DFT results

| Formula | Space group | Case | expt. | Theory | Result |
|---|---|---|---|---|---|
| strontium titanium oxide SrTi2O5 | #62 | - | SrTi2O5 (Cmm2): volume 24.65 Å³/atom (diffraction) | r2SCANh | volume 12.9 Å³/atom |
| In3AlBi4 | P-43m | (210) surface | - | DFT-r2SCAN | surface energy 0.45 J/m2 |
| CdCu2SiTeSe3 | #8 | - | - | DFT-r2SCAN | volume 23.7 Å³/atom |
| barium iridium oxide Ba3IrO7 | #127 | - | - | DFT-r2SCAN | volume 15.8 Å³/atom |
| L12 Rh3Ta | - | - | - | DFT-r2SCAN | bulk modulus 287 GPa |
| Ca3Mg4In4 intermetallic | #71 | - | - | DFT-r2SCAN | phonon-limited resistivity at 300 K along the best direction in r2SCAN, with any correction for spin-orbit coupling 25.64 μΩ cm |
| Th2SBr2 | R-3m | - | - | rev-vdW-DF2 | calculated band gap 0.00 eV |
| titanium copper oxide Ti4CuO2 | #166 | (0001) surface plane | - | DFT-r2SCAN | surface energy 1.67 J/m2 |
| WMn2B4 | Immm | - | - | DFT-PBEsol | density 9.60 g/cm³; energy above competing phases 15 meV/atom; states at Fermi level 0.32 per eV per atom |
| CdCu2GeTeSe3 | #8 | - | - | DFT-HSE06 | calculated band gap 0.79 eV |
| rubidium manganese selenide RbMn2Se4 | #10 | - | - | DFT-r2SCAN | bulk modulus 28 GPa |
| lithium beryllium phosphide LiBeP | #129 | carriers: holes, per-atom: 0.1 | - | DFT-PBEsol | superconducting temperature with 0.1 holes per atom 1.8 K; superconducting temperature by anisotropic theory with 0.1 holes per atom 1.8 K; electron-phonon coupling λ with 0.1 holes per atom 0.42; logarithmic mean energy of the phonons that couple with 0.1 holes per atom 32.6 meV |